DFT results

With rigid-ion Morse (force field), we obtain for Mg4Zn3O7 (space group Imm2, no. 44) (+3% biaxial strain in the (010) plane, other dimensions held) an E(ε) − E(0) of 19.15 meV atom⁻¹ and a mean in-plane stress σ∥ (positive = tensile) of 9.946 GPa.
With PBE0, we obtain for HfZr2TiO8 (space group C222) (C222 order with 50% unlike pairs) (remark: doubtful: it includes the strain energy of another functional's geometry) an energy relative to the C222 ordering with 100% unlike pairs of 0.515 meV atom⁻¹.
Calculations on La2ScAlO6 (space group P4/mmm, no. 123) (on the lattice of La2FeAlO6) with GGA-PBEsol yield a calculated bandgap energy of 2.74 eV.
Calculations on GeSiO4 (space group Cmmm) (+3% biaxial strain in the (001) plane, other dimensions held) with WC yield an E(ε) − E(0) of 23.24 meV atom⁻¹ and a mean in-plane stress σ∥ (positive = tensile) of 13.30 GPa.
With HSEsol, we obtain for a two-dimensional crystal of WTe2 a calculated bandgap energy of 0.00 eV.
With GFN1-xTB (tight binding), we obtain for 2H-Ge a volume of 24.3 Å^3/atom. In experiments on Ge (Fd-3m), the volume is 22.64 Å³/atom (298 K, diffraction).
With vdW-DF-cx, we obtain for WNbAlN3 (space group P-6, no. 174) a density of states N(E) averaged over approximately EF ± 0.4 eV of 0.261 states/eV per atom.
Calculations on KNbO3 (space group P4mm) with GGA-PBEsol yield an electron effective mass m* of 0.39 m0.